Computed values

ScNiRhPt [#47] by r2SCAN => log-log slope of magnetic moment versus volume 1.19, hydrostatic bulk modulus 189 GPa
Heusler UNi<sub>2</sub>Sn by r2SCAN => mean Bader basin volume V<sub>Bader</sub> of U 19.3 Å^3, mean Bader basin volume V<sub>Bader</sub> of Ni 14.4 Å^3, mean Bader basin volume V<sub>Bader</sub> of Sn 19.9 Å^3
Ba2CaPt4Bi3 [P-4m2] by r2SCAN+rVV10 => Ba 5d PDOS at E<sub>F</sub> (states/eV/Ba atom) 0.43, Ca 3d PDOS at E<sub>F</sub> (states/eV/Ca atom) 0.17, Pt 5d PDOS at E<sub>F</sub> (states/eV/Pt atom) 0.30, Bi 6s PDOS at E<sub>F</sub> (states/eV/Bi atom) 0.053, Bi 6p PDOS at E<sub>F</sub> (states/eV/Bi atom) 0.43
LaAu<sub>3</sub>(CN)<sub>6</sub>·3H<sub>2</sub>O [#193] by r2SCAN+rVV10 => V/N 14 Å3/atom; vs measured: volume 14.42 Å³/atom (213 K, diffraction)
bütschliite K<sub>2</sub>Ca(CO<sub>3</sub>)<sub>2</sub> by r2SCAN => K<sub>0</sub> 53 GPa; vs measured: bulk modulus 46.9 GPa (single crystal, 295 K, single-crystal and powder synchrotron XRD in a diamond anvil cell)
Sr<sub>2</sub>PdPt [#11] by r2SCAN => unscreened plasma frequency 1.79 eV, rms band velocity at the Fermi level 4.15 ×10⁵ m/s, ρ<sub>0λ</sub> product 74.8 ×10⁻¹⁶ Ω m², minimum plasma frequency 1.48 eV, largest principal value of ω<sub>p</sub> 2.15 eV, ρ × λ (best axis) 49.0 ×10⁻¹⁶ Ω m²
C<sub>15</sub>H<sub>26</sub>Br<sub>2</sub>N<sub>2</sub>Zn [#1] by r2SCAN+rVV10 => mean Bader basin volume V<sub>Bader</sub> of N 8.4 Å^3, mean Bader basin volume V<sub>Bader</sub> of H 6.5 Å^3, mean Bader basin volume V<sub>Bader</sub> of Zn 11.9 Å^3, mean Bader basin volume V<sub>Bader</sub> of C 7.6 Å^3, mean Bader basin volume V<sub>Bader</sub> of Br 41.4 Å^3
Pd<sub>2</sub>PtAu<sub>8</sub> [#12] by r2SCAN (remark: metallic, and in good metals electrons carry most of the heat) => bulk modulus divided by modulus of rigidity 4.98, longitudinal sound velocity 3.47 km/s, S-wave velocity V<sub>S</sub> 1.38 km/s, average sound speed v<sub>avg</sub> 1.56 km/s, θ<sub>D</sub> 182 K, minimum lattice thermal conductivity 0.53 W/mK